{"compound": "VMoMn4", "space_group": "C2", "method": "r2SCAN meta-GGA", "largest spin moment within a sphere [μB]": 2.81}
{"compound": "Ba2PaAmO6", "space_group": "R-3m", "method": "r2SCAN meta-GGA", "largest spin moment within a sphere [μB]": 5.32}
{"compound": "Zr2VSe4", "space_group": "C2/m", "method": "r2SCAN meta-GGA", "largest spin moment within a sphere [μB]": 2.20}
{"compound": "La2Co2O3Se2", "space_group": "I4/mmm", "experiment": "ordered moment = 3.29 μB (for Co, neutron powder diffraction)", "method": "r2SCAN meta-GGA", "largest spin moment within a sphere [μB]": 2.38, "best other order less best altermagnet [meV per magnetic atom]": -42}
{"compound": "Zr₅Mn₄Pt", "space_group": "P4/mmm, tetragonal", "method": "r2SCAN meta-GGA", "largest spin moment within a sphere [μB]": 3.60}
{"compound": "ScMn₂Si₂", "space_group": "I4/mmm, tetragonal", "method": "r2SCAN meta-GGA", "largest spin moment within a sphere [μB]": 2.35}
{"compound": "Nb₃Mn₈Ga", "space_group": "R3m, rhombohedral", "method": "r2SCAN meta-GGA", "largest spin moment within a sphere [μB]": 2.98}
{"compound": "Gd2Si2O7", "space_group": "C2/m", "method": "r2SCAN meta-GGA", "largest spin moment within a sphere [μB]": 6.86}
{"compound": "RbGd₂CuSeS₃", "space_group": "Cmcm, orthorhombic", "method": "r2SCAN meta-GGA", "largest spin moment within a sphere [μB]": 6.96, "best other order less best altermagnet [meV per magnetic atom]": -3.4}
{"compound": "CaFeSi₂", "space_group": "P2₁/m, monoclinic", "method": "r2SCAN meta-GGA", "largest spin moment within a sphere [μB]": 1.91}
{"compound": "K3USn2Te6", "space_group": "C2/m", "method": "r²SCAN+rVV10", "largest spin moment within a sphere [μB]": 1.80}
{"compound": "MgAl₄VO₈", "space_group": "R3m, rhombohedral", "method": "r²SCAN+U", "largest spin moment within a sphere [μB]": 2.16}
{"compound": "Sc₂MnFe₃", "space_group": "P6₃/mmc, hexagonal", "method": "r2SCAN meta-GGA", "largest spin moment within a sphere [μB]": 3.16, "mean spin splitting in the top 1 eV of filled states [eV]": 0.012, "mean spin splitting in the bottom 1 eV of empty states [eV]": 0.021, "largest spin polarisation of a current [%]": 0.0, "best other order less best altermagnet [meV per magnetic atom]": 7.8}
{"compound": "Zr₆FeZn", "space_group": "I4/mmm, tetragonal", "method": "r2SCAN meta-GGA", "largest spin moment within a sphere [μB]": 2.07}
{"compound": "CoIr₃", "space_group": "Pm3̄m, cubic", "method": "r2SCAN meta-GGA", "largest spin moment within a sphere [μB]": 2.04}
{"compound": "Ta₂FeB₂", "space_group": "Cmmm, orthorhombic", "method": "r2SCAN meta-GGA", "largest spin moment within a sphere [μB]": 2.17}